DFT results

We ran GGA-PBEsol on NiPd2 (I4/mmm) (ferromagnetically ordered) and found that its near-Fermi-level density of states (DOS, window half-width ≈ 0.4 eV) is 1.453 states/eV per atom, its spin polarization near EF is -50.20 %, its shear modulus (VRH average) is 76.33 GPa, its isotropic Young's modulus in the Voigt–Reuss–Hill (VRH) scheme is 203.9 GPa, its elastic stiffness constant C11 is 311.4 GPa and its elastic stiffness constant C12 is 128.0 GPa.
When CsPbBr3 (P4/mbm) (+2.4% biaxial strain in the (001) plane) is calculated with BEEF-vdW (remark: doubtful: the result may have an error that comes from the set-up or the analysis), the me* is 0.28 m₀.
We ran r2SCAN meta-GGA on GeMn6N2Zn (P4/mmm) and found that its near-Fermi-level density of states (DOS, window half-width ≈ 0.2 eV) is 0.479 states/eV per atom, its spin polarization near EF is -55.15 % and its maximum local spin moment is 3.453 μ_B.
Experimentally, C8H7BrO2 (P-1) has a = 7.11, b = 7.747, c = 7.835 Å (single crystal, 173 K, single-crystal X-ray diffraction, on the paper's own axes). When C8H7BrO2 (P-1) is calculated with HSE06+D3, the a is 7.092 angstrom, the cell parameter along the b axis is 7.836 angstrom, the c-axis lattice parameter is 7.833 angstrom, the mass density is 1.833 g/cc and the mean distance to the closest neighbouring atom is 1.185 angstrom.
When a sheet of Ge2SeTe is calculated with GGA-PBEsol, the me* is 0.09 m₀.
When Cs2LiNF6 (Fm-3m) (at 9 GPa) is calculated with HSE06 hybrid DFT, the calculated smallest valence-to-conduction band gap at the same k-point is 4.399 eV and the reciprocal of the direction-averaged inverse hole effective mass is 3.006 m₀.
When AgI4 (C2/m) is calculated with HSE06+D3(BJ) (remark: doubtful: the average over energy may be far from the value at the Fermi level itself, and can even change the other way), the near-Fermi-level density of states (DOS, window half-width ≈ 0.2 eV) is 0.333 states/eV per atom.
We ran v2-sregTM on Ga3Mn2 (P-3m1) and found that its magnetic moment is 0.7 μB/atom.
We ran DFT-LDA on gallium(II) sulfide (P63/mmc) (NiAs-type input structure) and found that its mean Fermi velocity ⟨vF⟩ is 7.505 10⁵ m/s.
We ran GGA-PBEsol on NpNi2 (Fd-3m) and found that its ΔHf is -0.1 eV per atom.
In the lab, unstrained Al2O5Si (P-1) shows a volume of 9.17 Å³/atom (298 K, diffraction). When kyanite (Al2O5Si) (P-1) ((100) plane strained biaxially by -2.4%) is calculated with rigid-ion Morse (force field), the mean atomic volume is 9 Å³/atom.
We ran PET-OMat-S (machine-learned potential) on InMgNiPd (F-43m) and found that its ΔHf is -0.4 eV per atom.